DFT results

HSE06 run on monoclinic B2FeO4 (space group C2/c) finished: computed band gap E_g = 3.65 eV
r²SCAN run on cubic BLaRh3 (space group Pm-3m) finished: computed band gap E_g = 0.00 eV; vs measured: band gap 0 eV (a metal, no gap)